DFT results

Within PBE, CoNi₄Si₁₀ (space group R-3m, no. 166) (remark: doubtful: it includes the strain energy of another functional's geometry) is found to have a ΔE_f of -0.37 eV/atom.
Hg3ZnTe4 (space group P-4m2) (+2.4% biaxial strain in the (001) plane, other dimensions held) was studied in PET-OMAD-S (machine-learned potential), where its minimum optical phonon frequency ω_min at the Γ point (imaginary modes negative) equals 19.61 cm^-1.
ordered In₀.₂Al₀.₈Sb (space group Cm, no. 8) was studied in SevenNet-l3i5 (machine-learned potential), where its volume equals 31.4 Å³ per atom.
ordered Cd₀.₅Zn₀.₅Te (space group P3m1, no. 156) was studied in B3LYP, where its calculated bandgap energy equals 1.87 eV.
Within MACE-MPA-0 (machine-learned potential), N₅V₄Zr (space group R-3m, no. 166) is found to have a volume of 9.3 Å³ per atom.
ordered Zn₀.₂₅Cd₀.₇₅Se (space group I-42m, no. 121) (-2.4% strain along [110], no Poisson relaxation) was studied in PBE+D3(BJ), where its average nearest-neighbor distance ⟨d_NN⟩ equals 2.609 Å, its shortest bond length from Zn to its first coordination sphere equals 2.543 Å and its longest Zn–neighbour distance in the first coordination sphere equals 2.557 Å.
MnO₆SnV₂ (space group P2₁/m, no. 11) was studied in r2SCAN, where its largest single-site spin moment (m_max) equals 4.510 μ_B.
Within r2SCAN, ordered Sn₀.₂₅Ge₀.₅Si₀.₂₅O₂ (space group C2/m, no. 12) (biaxially strained by +1% in the (001) plane, cell otherwise fixed) is found to have a conduction-band effective mass of 0.27 m_e.
α-HgI2 (space group P42/nmc) was studied in MACE-MPA-0+D3(BJ) (machine-learned potential), where its polycrystalline shear modulus in the Voigt-Reuss-Hill approximation equals 3.05 GPa, its polycrystalline Young's modulus (Hill) equals 8.19 GPa, its elastic constant C11 equals 18.36 GPa, its elastic constant C12 equals 4.18 GPa, its elastic constant C13 equals 6.17 GPa and its elastic constant C33 equals 10.02 GPa. In experiments on HgI2 (P42/nmc), the shear modulus is 5.85 GPa (tetragonal, 293 K, Hill average from single-crystal constants, ultrasonic pulse).
ordered GeS₀.₂₅Se₀.₇₅ (space group Pmm2, no. 25) was studied in LDA, where its calculated lowest direct band-gap energy E_dir equals 0.613 eV.
B₂N₃Sc (space group C2/m, no. 12) was studied in r²SCAN+rVV10 (remark: doubtful: it includes the strain energy of another functional's geometry), where its ΔE_f equals -1.14 eV/atom.
Within PBE, Ti2Cd (space group I4/mmm) (at 1.5 GPa) is found to have a ⟨v_F⟩ of 2.761 10⁵ m/s.
Within r2SCAN, Ag₂AlNi (space group P3m1, no. 156) (under 2.5 GPa) is found to have a volume of 14.7 Å³ per atom.
Within EAM (force field), Fe2CoPd (space group P4/mmm) is found to have an elastic constant C44 of 98.71 GPa, a Poisson's ratio from the Hill-averaged bulk and shear moduli of 0.387, a polycrystalline longitudinal elastic wave velocity v_l of 4.724 km/s, a polycrystalline transverse sound velocity of 2.031 km/s and a Debye characteristic temperature from elastic data of 295.5 K.
LaB₆ (lanthanum hexaboride) (space group Pm-3m, no. 221) (under 5 GPa) was studied in PBEsol (remark: without LO-TO splitting), where its highest optical phonon frequency at Γ equals 1341 cm^-1. Experimentally, LaB6 (Pm-3m) at ambient pressure has a highest zone-centre phonon of 1262 cm⁻¹ (single crystal, A1g mode, highest of the Raman-active modes, Raman scattering).
ordered InP₀.₅As₀.₂₅Sb₀.₂₅ (space group P-4m2, no. 115) ((001) plane strained biaxially by +0.75%) was studied in PBE+D3(BJ) (remark: without LO-TO splitting), where its highest optical phonon frequency at Γ equals 301 cm^-1.
In (indium) (space group Im-3m, no. 229) was studied in PBE, where its bulk elastic modulus equals 32 GPa. Measurements on In (I4/mmm) find a bulk modulus of 41.8 GPa (synchrotron powder X-ray diffraction to 56 GPa).
CaTiO3 (space group P4mm) was studied in PBEsol (remark: without LO-TO splitting), where its highest optical phonon frequency at Γ equals 652 cm^-1.
AgF₆Li₂ (space group P4₂/mnm, no. 136) was studied in PBEsol, where its volume equals 11.2 Å³ per atom.
Within PBEsol, ordered SrHf₀.₅Ti₀.₅O₃ (space group I4/m, no. 87) is found to have an orientationally averaged electronic relative permittivity ε_r,∞ of 5.251, a long-wavelength index of refraction (isotropic average) of 2.292 and a Δn (n_e − n_o) of 0.018.
As₃GaIn₅N₃ (space group Cm, no. 8) was studied in PBEsol, where its electronic DOS in a window of about ±0.4 eV centered on the Fermi energy equals 0.075 states/eV per atom.
Within PET-OMat-S (machine-learned potential), KNi₂Se₂ (space group I4/mmm, no. 139) is found to have a volume of 20.4 Å³ per atom. In experiments on KNi2Se2 (I4/mmm), the volume is 20.49 Å³/atom (300 K, diffraction).
Within PBE, CuMnTe₂ (space group R-3m, no. 166) is found to have a ΔE_f of -0.04 eV/atom.
KGaF4 (space group I-4m2) was studied in PBEsol, where its conduction-band effective mass equals 0.67 m_e.
Within PET-OMat-S (machine-learned potential), ordered Cd₀.₆₂₅Hg₀.₃₇₅S₀.₅Se₀.₅ (space group R3m, no. 160) is found to have an elastic constant C44 of 13.76 GPa, a Poisson's ratio from the Hill-averaged bulk and shear moduli of 0.347, a polycrystalline longitudinal elastic wave velocity v_l of 3.394 km/s, a polycrystalline transverse sound velocity of 1.641 km/s and a Debye characteristic temperature from elastic data of 180.2 K.
ordered In₀.₅Ga₀.₅S₀.₃₇₅Se₀.₆₂₅ (space group P3m1, no. 156) was studied in r²SCAN+D3(BJ), where its calculated lowest direct band-gap energy E_dir equals 0.982 eV.
L12 Ni₃Pt (under 2 GPa) was studied in PBE (remark: doubtful), where its ⟨v_F⟩ equals 2.286 10⁵ m/s.
19H-SiC (space group P3m1) was studied in PET-OMAD-S+D3(BJ) (machine-learned potential), where its ΔE_f equals -0.31 eV/atom. Measurements on SiC (cubic, F-43m) find a formation enthalpy of -65 kJ/mol, or -0.337 eV/atom.
Ho₂NiPt₇Si (space group Amm2, no. 38) was studied in PBE, where its lattice parameter a equals 4.227 Å, its b-axis lattice constant equals 17.23 Å and its lattice parameter c equals 5.418 Å.
wurtzite aluminium phosphide (space group P6₃mc, no. 186) (under uniaxial strain of -2% in the [1-100] direction) was studied in GFN1-xTB (tight binding), where its minimum optical phonon frequency ω_min at the Γ point (imaginary modes negative) equals 91.73 cm^-1.
Within PBEsol, Cd₃Ni₃Te₄ (space group Pm, no. 6) ((010) plane strained biaxially by -1.6%) is found to have a lattice parameter a of 6.281 Å, a b-axis lattice constant of 4.046 Å, a lattice parameter c of 8.591 Å, a density of 7.843 g/cm3, an average nearest-neighbor distance ⟨d_NN⟩ of 2.569 Å and a shortest bond length from Cd to its first coordination sphere of 2.539 Å.
Bi₂Cu₂Zr (space group P-3m1, no. 164) was studied in PBEsol, where its density equals 9.288 g/cm3, its average nearest-neighbor distance ⟨d_NN⟩ equals 2.705 Å, its lattice parameter a equals 4.345 Å, its lattice parameter c equals 6.959 Å and its average Bi-site bond length (7 nearest neighbors) equals 2.980 Å.